crystal; symmetry; case; method; remark; result; measured
CdCN2 (cadmium cyanamide); R-3m, no. 166; -; LDA; -; "computed max. energy gap near EF 2.213 eV; computed HOMO-LUMO gap 2.213 eV"; -
ordered Ga0.4Al0.6N; R3m, no. 160; neutral N_i center, 40-atom supercell; r²SCAN; -; "computed max. energy gap near EF 1.372 eV; computed HOMO-LUMO gap 1.372 eV"; Ga0.4Al0.6N (alloy, P63mc): band gap = 5.0 eV (film, 10 K, band-edge photoluminescence peak)
FeLiMgO3; C2, no. 5; Sn_Fe center, 1 in every 8 substituted; PBEsol; doubtful: the moment doesn't fit the electron count, so bands are partly filled on this k-mesh; "computed max. energy gap near EF 0.522 eV; computed HOMO-LUMO gap 0.000 eV"; -
Ga2Al2As3Sb; Cmm2; Si substituting for As (site 1 of 2), 1 in 12; r²SCAN; -; "computed max. energy gap near EF 0.765 eV; computed HOMO-LUMO gap 0.000 eV"; -
KAgCO3 (potassium silver carbonate); Pcca, no. 54; Ge_C center, x_Ge = 25%; LDA; -; "computed max. energy gap near EF 1.930 eV; computed HOMO-LUMO gap 1.930 eV"; -
ordered Mg0.25Zn0.75Se0.5Te0.5; P3m1, no. 156; Sb_Zn center (next to 1 Se and 3 Te), 1 in every 12 substituted; DD-RSH-CAM; doubtful; "computed max. energy gap near EF 0.829 eV; total spin magnetic moment of the cell 0.999 μB; largest atomic spin magnetic moment 0.385 μB"; -
Ge8SSe2Te5; P1; Bi substituting for Te (site 1 of 5), 1 in 10; LDA; doubtful: the cells may differ in a second way, such as a distortion that only some of them made, so their differences needn't come from the stated change; computed max. energy gap near EF 0.205 eV; -
skippenite (Bi2Se2Te); R-3m, no. 166; -; HSE06+D3; -; "computed max. energy gap near EF 1.360 eV; computed HOMO-LUMO gap 1.360 eV"; Bi2Se2Te (alloy, R-3m): band gap = 0.25 eV (ARPES at 10-80 K)
Cs2Mn3Te4; Ibam, no. 72; neutral Va_Cs center, 36-atom supercell; LC-ωPBE; "not the ground state; doubtful: the k-mesh, or the interpolation on it, may be too coarse"; computed max. energy gap near EF 3.284 eV; -
galena (PbS); Fm-3m; Mo substituting for Pb, 1 in 16; HSE06; doubtful: the moment doesn't fit the electron count, so bands are partly filled on this k-mesh; "computed max. energy gap near EF 0.554 eV; computed HOMO-LUMO gap 0.000 eV; total spin magnetic moment of the cell 3 μB; largest atomic spin magnetic moment 2.494 μB"; undoped PbS (NaCl type, Fm-3m): band gap = 0.42 eV
Mo3Na2O16Te3; C2, no. 5; neutral Va_O center (site 8 of 8), 24-atom supercell; PBEsol; doubtful; computed max. energy gap near EF 1.354 eV; undoped Mo3Na2O16Te3 (C2): band gap = 2.95 eV
GeSi11Sn2; Cm, no. 8; In_Sn center (site 1 of 2), 1 in every 6 substituted; HSE06; -; "computed max. energy gap near EF 0.214 eV; computed HOMO-LUMO gap 0.000 eV"; -